First-principles data

* 4H-germanium in P63/mmc, (0001)-plane biaxial strain: -3%: PBE0 theoretical band-gap energy 1.2 eV
* AlGa2Sb3 in Imm2, at 8 gigapascals: WC theoretical band-gap energy 0.9 eV
* Hf2SnSiO8 in I-4m2, +3% biaxial strain in the (001) plane, other dimensions held: PBE0 theoretical band-gap energy 5.9 eV
* D03 Fe3Ga in Fm-3m, at 5 gigapascals: WC theoretical band-gap energy 0.0 eV
* In4N3As in Amm2, -1% biaxial strain in the (010) plane: LAK theoretical band-gap energy 0.0 eV
* GeYSbSe4, sheet, on the lattice of GeBiSbSe4: HSE06@PBE theoretical band-gap energy 1.7 eV
* wurtzite silicon carbide, (11-20)-plane biaxial strain: +2%: PBEsol theoretical band-gap energy 2.0 eV [experiment: unstrained SiC (2H, P63mc): band gap 3.35 eV (indirect)]
* wurtzite magnesium selenide: HSE06@PBE theoretical band-gap energy 3.6 eV [experiment: MgSe (zinc blende, F-43m): band gap 4.05 eV (300 K)]
* Zn2GaIn3O8 in R-3m, (0001)-plane biaxial strain: -2.4%: r2SCAN theoretical band-gap energy 2.1 eV
* Ga5AlN6 in Cm: HSE06@PBE theoretical band-gap energy 3.4 eV
* Cd3ZnSe2Te2 in Cm: PBEsol theoretical band-gap energy 0.4 eV
* FeCoB2 in Cc: PBE theoretical band-gap energy 0.0 eV
* Pb2GaSbO6 in P4/mmm, +1% biaxial strain in the (100) plane: PBE0@PBE theoretical band-gap energy 2.4 eV
* Li6NbAsO8 in P2, +3% axial strain along [010] at fixed cross-section: PBE0@PBE theoretical band-gap energy 5.8 eV
* In6Se7 in P21/m, (100)-plane biaxial strain: -2.25%: PBEsol theoretical band-gap energy 0.0 eV [experiment: unstrained In6Se7 (P21/m): band gap 0.77 eV (20 K, microtransmittance)]
* Sc2Se2Te in R3m: SCAN theoretical band-gap energy 0.4 eV
* Ga3PAs2 in Imm2: GW (G₀W₀@PBE) theoretical band-gap energy 1.4 eV
* TaWCrC in P-3m1, P-3m1 ordering, 0% unlike pairs: rSCAN theoretical band-gap energy 0.0 eV
* ordered Cd0.5Zn0.5Cl2 in C2/m, (100)-plane biaxial strain: -1.2%: HSE06@PBE theoretical band-gap energy 5.0 eV
* HfZr2O6 in P-3m1: r2SCAN theoretical band-gap energy 3.9 eV
* CoAuInBi in Pmn21: MS2 theoretical band-gap energy 0.0 eV
* cadmium germanium nitride in P3m1, (0001)-plane biaxial strain: +1%: LDA theoretical band-gap energy 0.0 eV
* tantalum carbide in R-3m: LDA theoretical band-gap energy 0.0 eV
* L21 MnNi2Si: LDA theoretical band-gap energy 0.0 eV